DFT results

Ca2NbN3 (C2/c) was studied in HSEsol, where its calculated min. direct gap equals 2.524 eV, its harmonic average of the effective mass of holes over crystal directions equals 0.554 m_e, its VRH shear modulus G equals 56.87 GPa, its isotropic Young's modulus in the Voigt–Reuss–Hill (VRH) scheme equals 149.1 GPa, its ν_VRH equals 0.311 and its aggregate compressional wave velocity VP equals 7.215 km s⁻¹.

Within RS-DDH, GaAl4N5 (I-4) (at 5 GPa) is found to have a calculated min. direct gap of 5.410 eV.

Within DD-r2SCANH, LN-type zinc metatitanate (-3% equibiaxial strain in (0001)) is found to have a calculated min. direct gap of 4.954 eV. Experiment gives unstrained ZnTiO3 (R-3) a band gap of 3.1 eV.

chalcopyrite zinc tin arsenide (I-42d) (P = 2 GPa) was studied in B3PW91, where its calculated min. direct gap equals 1.042 eV. As measured, ZnSnAs2 (chalcopyrite, I-42d) at ambient pressure has a band gap of 0.73 eV (at Γ).

cubic caesium cadmium chloride (Pm-3m) was studied in HSE06@PBE, where its calculated min. direct gap equals 3.599 eV. As measured, CsCdCl3 (P63/mmc) has an optical gap of 4.75 eV (optical absorption).

YSbV2O8 (P2) was studied in hybrid DFT (HSE06), where its calculated min. direct gap equals 3.678 eV.

rhombohedral MgTe (magnesium telluride) (R3m) (P = 2 GPa) was studied in LC-ωPBE, where its calculated min. direct gap equals 8.108 eV. Experiment gives MgTe (F-43m) at ambient pressure a band gap of 3.6 eV.

Within HISS, Al5PBi2Sb2 (R3m) (+1.6% biaxial strain in the (0001) plane, other dimensions held) is found to have a calculated min. direct gap of 0.700 eV, an energy relative to the unstrained structure of 6.374 meV atom⁻¹ and a mean biaxial stress (tension positive) of 2.194 GPa.

tungstenite (tungsten disulphide) (P6_3/mmc) was studied in LC-ωPBE, where its calculated min. direct gap equals 6.074 eV. In experiments on it, the smallest direct gap is 2.0 eV (300 K, A exciton transition energy, exciton binding not added).

Within hybrid DFT (HSE06), trigonal Mg2CdZn3O6 (P3m1) (+0.8% equibiaxial strain in (10-10)) is found to have a calculated min. direct gap of 2.894 eV.

tetragonal Al4PAs2Sb (P-42m) (+2.4% strain along [110], no Poisson relaxation) was studied in GAM, where its calculated min. direct gap equals 0.850 eV.

Within GFN1-xTB (tight binding), orthorhombic Si2CN4 (Aea2) (-1% equibiaxial strain in (001)) is found to have a calculated min. direct gap of 4.123 eV.

Within DFT (r2SCAN), orthorhombic Mg2CdO3 (Cmcm) is found to have a calculated min. direct gap of 3.182 eV.

CdZnSe2 (Pmc21) was studied in DFT (r2SCAN), where its calculated min. direct gap equals 1.361 eV. When CdZnSe2 (alloy, F-43m) is measured, the band gap is 2.1 eV (experimental value quoted from Adachi's 2009 compilation).

Within HSE06+D3(BJ), Sb2S2Te (R-3m) (-1.5% biaxial strain in the (0001) plane) is found to have a calculated min. direct gap of 1.306 eV.

Within DFT (LDA), Zn2SSe (P-4m2) (at 1.5 GPa) is found to have a calculated min. direct gap of 1.667 eV.